Computed values

LAK gives orthorhombic Fe5Co3 (space group Cmmm) a net magnetic moment of 2.42 μB per atom.
rVV10 gives hexagonal Al2B2N3As (space group P-6m2) a volume of 16.4 Å³ per atom.
CHGNet 0.3.0 (machine-learned potential) predicts that cubic mercury telluride (space group F-43m) (remark: without LO-TO splitting) has a highest zone-center phonon frequency of 68 cm⁻¹. Experimentally, HgTe (zinc blende, F-43m) has a highest zone-centre phonon of 116 cm⁻¹ (film, 1.5 K, resonant Raman scattering).
revPBE gives SiGe (space group R-3m) a calculated band gap of 0.46 eV. When Si0.5Ge0.5 (alloy, amorphous) is measured, the optical gap is 1.43 eV (film, hydrogenated a-Si,Ge:H, about 50 at.% Ge, magnetron sputtered, Tauc plot).
r2SCAN predicts that KLuAg8Sb4 (space group C2/m) has a density of states within about 0.4 eV of the Fermi level of 0.168 states/eV per atom.
PBE gives Ta4NbC5 (space group I4/mmm) (at 2 GPa) a volume of 11.1 Å³ per atom.
MACE-MPA-0 (machine-learned potential) gives trigonal TaVC (space group P-3m1) a lowest optical phonon at the zone centre (negative if imaginary) of 78.66 cm⁻¹.
LDA predicts that triclinic Cd3Br4Cl2 (space group P-1) (-3.6% (100) biaxial strain) has a volume of 25.3 Å³ per atom.
PBE gives tetragonal ZrHfO4 (space group P-4m2) a calculated band gap of 4.26 eV.
PBEsol gives cubic KBaZrNbO6 (space group F-43m) a calculated band gap of 2.29 eV.
PET-OMAD-S (machine-learned potential) gives orthorhombic In3PAs2 (space group Imm2) a bulk modulus of 56 GPa.
PBE predicts that tetragonal InYAl2N4 (space group P-42m) (+1% (110) biaxial strain) has a mean electron effective mass of 0.21 electron masses.
MACE-MPA-0 (machine-learned potential) gives TiSi3O8 (space group I-42d) (I212121 order) a volume of 18.8 Å³ per atom.
PBE+rVV10L gives Co4HfZrSi4 (space group C2/m) (remark: doubtful: it includes the strain energy of another functional's geometry) a formation energy of -0.80 eV per atom.
PBE gives orthorhombic NbTa3Si4 (space group Pmm2) a volume of 16.1 Å³ per atom.
LDA predicts that beta-GaS (space group P63/mmc) (+3% biaxial strain in the (0001) plane) has a lowest optical phonon at the zone centre (negative if imaginary) of 20.96 cm⁻¹.
PBE predicts that hexagonal ScFe3Mn3Sn6 (space group P6mm) (+1.5% (0001) biaxial strain) (remark: doubtful: the average over energy may be far from the value at the Fermi level itself, and can even change the other way) has a density of states within about 0.4 eV of the Fermi level of 0.709 states/eV per atom.
PBE predicts that tetragonal Fe2Co3Cu3 (space group P4mm) (+3.6% biaxial strain in (001), no Poisson relaxation) has a density of states within about 0.2 eV of the Fermi level of 0.850 states/eV per atom, a spin polarisation near the Fermi level of -62.13 %, a largest spin moment on one atom of 2.816 μB and a mean in-plane stress, positive in tension of 10.16 GPa.
r2SCAN+D3(BJ) gives WHfS3Te (space group P3m1) (at 0.5 GPa) a lattice constant a of 3.478 Å, a lattice constant c of 12.31 Å, a density of 7.543 g/cm³ and a mean distance to the nearest neighbour of 2.525 Å.
PET-OMat-S+D3(BJ) (machine-learned potential) predicts that monoclinic Ag2BiSbS4 (space group C2/m) has a lowest optical phonon at the zone centre (negative if imaginary) of -68.95 cm⁻¹.
r2SCAN predicts that monoclinic niobium diantimonide (space group C2/m) (+1.6% (010) biaxial strain) has a volume of 23.4 Å³ per atom. In the lab, unstrained NbSb2 (C2/m) shows a volume of 22.25 Å³/atom (130 K, diffraction).
PBEsol predicts that a two-dimensional crystal of Bi2InSbTe6 has a hole mass (harmonic mean over directions) of 0.293 m_e.
LDA gives rhombohedral indium sulfide (space group R-3m) a volume of 21.2 Å³ per atom. When In2S3 (R-3c) is measured, the volume is 21.83 Å³/atom (diffraction).
r2SCAN gives ZrTiGe2Si2 (space group C2) (+1% biaxial strain in the (001) plane) a density of states within about 0.2 eV of the Fermi level of 0.333 states/eV per atom, an energy relative to the unstrained cell of 2.522 meV/atom and a mean in-plane stress, positive in tension of 2.522 GPa.
PBEsol predicts that monoclinic La2Sb2TeSe (space group P2_1/m) (under an applied pressure of 3 GPa) has a volume of 27.4 Å³ per atom.
LDA gives a sheet of NbWTe4 (remark: doubtful: the average over energy may be far from the value at the Fermi level itself, and can even change the other way) a density of states within about 0.2 eV of the Fermi level of 0.684 states/eV per atom.
r2SCAN+D3(BJ) predicts that hexagonal TaMo3S8 (space group P-6m2) (under uniaxial strain of +3% in the [0001] direction) has a lattice constant a of 3.206 Å, a lattice constant c of 25.32 Å, a density of 5.343 g/cm³, a mean distance to the nearest neighbour of 2.418 Å, a shortest distance from S to its first shell of neighbours of 2.411 Å and a longest distance from S to its first shell of neighbours of 2.441 Å.
rev-vdW-DF2 predicts that FeSi-type cobalt monosilicide has a volume of 10.8 Å³ per atom.
PBE gives ZrCo2 (space group Fd-3m) a density of states within about 0.2 eV of the Fermi level of 1.316 states/eV per atom.
r2SCAN predicts that rock salt germanium telluride has a volume of 26.6 Å³ per atom. Experiment gives GeTe (Fm-3m) a volume of 27.16 Å³/atom (diffraction).
HSE06@PBE gives orthorhombic MgZnO2 (space group Pmm2) (P-4m2-type ordering) a calculated band gap of 3.74 eV. Experimentally, MgZnO2 (alloy, P63mc) has a band gap of 4.5 eV (film).
PBEsol predicts that cubic LiScCo4Se8 (space group F-43m) has a formation energy of -0.56 eV per atom.